First-principles data

Mg2ScBiO6 (R3, no. 146), point defect Y_Sc, 1-in-7 replacement by GGA-PBEsol => ΔE_sub 0.1 eV
Rb4IrO4 (C2/m, no. 12), (010) surface plane, 6.5 Å thick film by r²SCAN (remark: doubtful: two programs disagree under PBEsol) => conduction band minimum below the vacuum level 0.5 eV
Ca3LaTi4O12 (Pm, no. 6), vanadium dopant on a titanium site (site 2 of 2), 1-in-8 replacement by r²SCAN => N(E) within ~0.4 eV of EF 0.159 states/eV per atom, spin polarization around the Fermi energy 31.33 %, total spin moment ms of the cell 2.635 μB
B20 CrGe, (001) surface plane, 4.7 Å thick film by GGA-PBEsol => average nearest-neighbor distance 2.262 Å, geometric slab thickness excluding atomic radii 2.876 Å, closest atom–atom distance 2.087 Å
D022 TiAl3, Bi incorporated on the Al sublattice (site 2 of 2), 1/27 substitution by HSE => N(E) within ~0.4 eV of EF 0.300 states/eV per atom
orthorhombic perovskite CaCrO3, (001) surface plane, 10.5 Å thick film by r2SCAN+rVV10 (remark: not the ground state) => electron work function 5.2 eV
SrMgPdGe2 (I-4m2, no. 119), (100) surface plane, 8.6 Å thick film by SCAN+rVV10 (remark: doubtful: it includes the strain energy of another functional's geometry) => surface energy σ 1.1 J m⁻²
post-perovskite MgGeO3 (Cmcm, no. 63) by HISS+SOC => computed minimum direct band gap 5.994 eV; vs experimental value: MgGeO3 (Pbca): optical gap = 5.68 eV (polycrystal, 295 K, diffuse reflectance)
PdTeI (P42/mmc, no. 131), (001) surface plane, 5.6 Å thick film by r²SCAN => surface energy σ 0.2 J m⁻²
IrRhZnGa (F-43m) by r2SCAN+SOC => heat of formation -0.5 eV atom⁻¹
Ta2WCo9 (P-3m1, no. 164), (0001) surface plane, 18.6 Å thick film by GGA-PBEsol => average nearest-neighbor distance 2.483 Å, geometric slab thickness excluding atomic radii 16.44 Å, closest atom–atom distance 2.422 Å
Hf3Si, (100) film, about 11 Å thick by r²SCAN => N(E) within ~0.2 eV of EF 0.787 states/eV per atom
Ti4TaMo3C6 (P1, no. 1) by HSE => computed VBM–CBM gap 0.0 eV
AuAgS4 (P2/c, no. 13), point defect Se_S (site 1 of 2), 1-in-16 replacement by r2SCANh => computed largest eigenvalue gap in the neighborhood of the Fermi level 1.054 eV, computed highest occupied to lowest unoccupied eigenvalue gap 1.054 eV
AuSnInSe3 (Cmcm, no. 63) by GGA-PBEsol => heat of formation -0.4 eV atom⁻¹
Ba4SbBiO (I4mm) by r²SCAN => computed VBM–CBM gap 1.0 eV
La3YSb4 (Cmmm, no. 65) by r²SCAN => heat of formation -1.5 eV atom⁻¹
Ti2TaBi (P4/mmm, no. 123), (110) surface plane, 4.9 Å thick film by GGA-PBEsol => electron work function 4.3 eV
SrH4N2 (Fddd), Lu substituting for Sr, 1 in 4 by DD-RSH-CAM (remark: doubtful) => total spin moment ms of the cell 0.250 μB, largest local magnetic moment (spin contribution) 0.006 μB
RhPt3Sb8 (R-3, no. 148), (0001) surface plane, 7.4 Å thick film by GGA-PBEsol => surface energy σ 1.1 J m⁻²
TaRh2 (Pnma, no. 62) by r2SCAN+SOC (remark: doubtful: it includes the strain energy of another functional's geometry) => heat of formation -0.6 eV atom⁻¹
beta-RbCO2, (010) surface plane, 22.6 Å thick film by LDA (remark: doubtful) => electron work function 4.1 eV
Pt2BiTe3 (P-3m1) by r2SCAN+SOC => N(E) within ~0.4 eV of EF 0.363 states/eV per atom
Zr2AuZn (P4/mmm, no. 123) by PET-MAD-S 1.6 (machine-learned potential) (remark: without LO-TO splitting) => highest phonon wavenumber at q = 0 (without LO–TO splitting) 182 cm⁻¹